Calculated properties

Compound; Space group; System; Method; Remark; Result; experimental value
ScTiN; P-6m2; -; LDA; -; volume 13.2 Å³/atom; -
monoclinic Sr3Al2As4; C2/c; +1.5% isotropic strain within the (100) plane; PBEsol; -; "energy relative to the unstrained cell 3.412 meV/atom; mean in-plane stress, positive in tension 1.329 GPa"; -
rhombohedral magnesium telluride (MgTe); R-3m; +2% strain applied along the [11-20] axis; PET-OMat-S+D3(BJ) (machine-learned potential); -; volume 31.8 Å³/atom; unstrained MgTe (P63mc): volume = 32.42 Å³/atom (diffraction)
tetragonal Zr4CoAg; P4/mmm; -; PBEsol; -; bulk modulus 121 GPa; -
tetragonal MgZnO2; P-4m2; -2% strain applied along the [001] axis; PET-MAD-S 1.6 (machine-learned potential); -; volume 11.8 Å³/atom; -
B2 rhodium aluminide; Pm-3m; -3% isotropic strain within the (110) plane; rev-vdW-DF2; -; volume 13.0 Å³/atom; -
cubic YLaAgCu; F-43m; -; r2SCAN+SOC; -; energy of formation -0.20 eV/atom; -
wurtzite cadmium selenide; -; -; PBEsol; -; "mean lattice thermal conductivity at 300 K 7.902 W/(m K); lattice thermal conductivity across the c axis at 300 K 7.693 W/(m K); lattice thermal conductivity along the c axis at 300 K 8.320 W/(m K); mean lattice thermal conductivity at 300 K with a single isotope of each element 8.116 W/(m K)"; thermal conductivity = 6.3 W/(m K) (300 K), thermal conductivity = 6.2 W/(m K) (hexagonal, point group 6mm, single crystal, in the basal plane, 293 K), thermal conductivity = 6.9 W/(m K) (hexagonal, single crystal, along c)
D022 WNi3; -; -; PBEsol; -; "elastic constant C13 215.2 GPa; elastic constant C33 391.5 GPa; elastic constant C44 160.2 GPa; Drude plasma energy (mean over directions) 4.254 eV; Drude plasma energy (in the basal plane) 4.873 eV; resistivity times mean free path, ρλ (mean over directions) 9.629 10⁻¹⁶ Ω m²"; -
Ca3Hg2Ga; P4/mmm; -; MACE-MPA-0 (machine-learned potential); -; bulk modulus 32 GPa; -
tetragonal diniobium nitride (Nb2N); P4_2/mnm; -; r2SCAN; -; volume 13.7 Å³/atom; -
tetragonal Al4AsO3; I4/mmm; -; PBEsol; -; calculated band gap 0.00 eV; -
Ti2NP; P63/mmc; -; OFR2; -; volume 12.0 Å³/atom; -
rhombohedral In5Ga2As3P4; R3m; -; PET-MAD-S 1.6 (machine-learned potential); without LO-TO splitting; top optical phonon 351 cm-1; -
trigonal TiTaAlC; P-3m1; -; BEEF-vdW; -; energy of formation -0.64 eV/atom; -
GaBiO4; Cmmm; +6.75% shear strain between [100] and [001]; r2SCAN; doubtful: differences from other cells or methods may come from unequal k-meshes, smearings or other settings; lowest optical phonon at the zone centre (negative if imaginary) 101.0 cm⁻¹; -
trigonal CsNbTeO6; P312; -; r2SCAN; without LO-TO splitting; top optical phonon 722 cm-1; -
Cs3InCl6; R-3; -; PET-OMAD-S (machine-learned potential); -; volume 36.0 Å³/atom; -
tetragonal SrLa2AlN; P4/mmm; -; optB86b-vdW; -; energy of formation -0.74 eV/atom; -
tetragonal MgCd2HgS4; I-42m; -; PBEsol; without LO-TO splitting; top optical phonon 342 cm-1; -
orthorhombic Al2NP; Pmn2_1; -; r2SCAN; -; longest distance from N to its first shell of neighbours 2.021 Å; -
orthorhombic NiAu5; Cmmm; -; LDA+SOC; -; density of states within about 0.2 eV of the Fermi level 0.465 states/eV per atom; -
monoclinic InAl2P2Sb; Cm; -; MS-B86bl; doubtful; hole mass (harmonic mean over directions) 0.244 m_e; -
NaRa2O6Br; Fm-3m; -; r2SCAN; doubtful; hole mass (harmonic mean over directions) 2.756 m_e; -
monoclinic Zn3PCl3; Pm; -; HSE06; -; "transverse speed of sound in a polycrystal 2.086 km/s; elastic Debye temperature 237.1 K"; -
hexagonal TiPtSi; P6_3mc; -; LDA; -; "transverse speed of sound in a polycrystal 2.724 km/s; elastic Debye temperature 370.5 K"; -
Ta2P3; P-6m2; -; LAK; -; calculated band gap 0.00 eV; -
orthorhombic FrCs3Br4; Cmmm; -; HSE06; -; energy of formation -1.95 eV/atom; -
monoclinic niobium dioxyfluoride (NbO2F); Cc; -; rVV10; without LO-TO splitting; top optical phonon 950 cm-1; -
orthorhombic Rh2CdIn3; Fmmm; -; r2SCAN; -; "density 8.723 g/cm³; mean distance to the nearest neighbour 2.733 Å; lattice constant a 5.998 Å; lattice constant b 9.076 Å; lattice constant c 9.270 Å; mean distance from In to its 4 nearest neighbours 2.733 Å"; -
chalcopyrite copper indium diselenide; I-42d; -; PBEsol; doubtful; lattice thermal conductivity along the c axis at 300 K 7.568 W/(m K); thermal conductivity = 3.7 W/(m K) (298 K)
hexagonal W4GaGeC2; P-6m2; cell parameters taken from V4GaGeC2; PBEsol; -; "resistivity from phonons at 300 K (in the basal plane) 19.88 μΩ cm; resistivity from phonons at 300 K (along c) 61.99 μΩ cm; electron-phonon coupling constant λ 0.860; electrons' mean free path at 300 K 3.804 nm"; -